Simulation summary

Compound & Space group & Case & Theory & Result & expt. \\
\hline
wurtzite BeO & P6_3mc, no. 186 & under 5 GPa & PBEsol & shear modulus (Hill average) 158.1 GPa; Young's modulus (Hill average) 388.3 GPa; elastic constant C11 462.3 GPa; elastic constant C12 144.8 GPa; elastic constant C13 105.2 GPa & BeO (P63mc) at ambient pressure: Young's modulus 345 GPa (ceramic, 99.5% pure), C13 82 GPa (from X-ray data); BeO (bromellite, P63mc) at ambient pressure: shear modulus 162 GPa (298 K), C11 470 GPa (298 K), C12 127 GPa \\
alpha-GeTe & R3m, no. 160 & under 4 GPa & AM05 & volume 24.4 Å³ per atom & GeTe (Fm-3m) at ambient pressure: volume 26.81 Å³/atom (diffraction) \\